Calculated properties

[r²SCAN+rVV10] Cs3Rb2CuSb2 (R-3m, no. 166): magnetic moment = 0.0 μB per atom
[r²SCAN] Ti3Nb3Ga2B (P-62m, no. 189), nonmagnetic calculation: density = 6.68 g/cm³, cohesive energy = 5.45 eV/atom, states at Fermi level = 0.364 per eV per atom
[r²SCAN] YbBeO2 (I-42d, no. 122): theoretical band gap = 1.0 eV
[r²SCAN] La2Co15Ni2 (R-3m, no. 166): formation energy = 0.0 eV per atom
[r²SCAN+rVV10] CaNpF6 (P-6m2, no. 187) (remark: the magnetic order is undecided): magnetic moment = 0.4 μB per atom
[r²SCAN] Ce3TiSb5 (P6_3/mcm, no. 193): density = 7.34 g/cm³, energy above competing phases = -14 meV/atom, cohesive energy = 4.35 eV/atom, states at Fermi level = 0.52 per eV per atom
[HSE] Li3SbS3 (R3c): theoretical least direct gap = 3.37 eV
[r²SCAN] LiWF5 (P4/n): largest atomic moment = 0.87 μB, magnetisation = 0.00 T, lead of parallel spins over the best other order = -80 meV per magnetic atom
[r²SCAN+rVV10] FrLaS2 (R3m, no. 160): volume = 33 Å³ per atom
[r²SCAN] WCoGe (Pnma, no. 62), nonmagnetic calculation: formation energy = 0.1 eV per atom
[PBE0] CsSnF5 (P4/mmm, no. 123): theoretical band gap = 7.9 eV
[r²SCAN+rVV10] lead(II) oxide (P-1, no. 2): volume = 21 Å³ per atom; vs experiment: PbO (P4/nmm): volume 19.63 Å³/atom (78 K, diffraction)
[r²SCAN] NaCrH4 (R3, no. 146): volume = 13 Å³ per atom
[r²SCAN] KTaSe3 (Cmc2_1, no. 36): volume = 28 Å³ per atom
[r²SCAN] zirconium trisulfide (P2_1/m, no. 11): density = 3.59 g/cm³, energy above competing phases = -74 meV/atom, cohesive energy = 5.06 eV/atom; vs experiment: density 3.66 g/cm³ (monoclinic, 298 K)
[r²SCAN] GaAlS2 (P2_12_12_1, no. 19): formation energy = -0.8 eV per atom
[r²SCAN] La4BiO4Br (C2/c, no. 15): magnetic moment = 0.0 μB per atom
[r²SCAN] L10 titanium aluminide: bulk modulus = 122 GPa; vs experiment: TiAl (γ, P4/mmm): bulk modulus 110 GPa (298 K)
[r²SCAN+U] CsNiInF6 (F-43m, no. 216): formation energy = -2.7 eV per atom
[r²SCAN+D4] (C4H8O2)(C2I4) (P-1, no. 2): density = 3.10 g/cm³, energy above competing phases = 334 meV/atom
[r²SCAN] Ni2PtO4 (Cmmm, no. 65): formation energy = -0.9 eV per atom
[GGA-PBE] LaCo4B4 (P42/n): bulk modulus = 206 GPa
[GGA-PBE] Li2Rh2Be15 (R-3m): density = 3.16 g/cm³, energy above competing phases = 175 meV/atom, cohesive energy = 3.79 eV/atom, states at Fermi level = 0.26 per eV per atom
[HSE] PZT 50/50 (R3, no. 146): theoretical least direct gap = 3.86 eV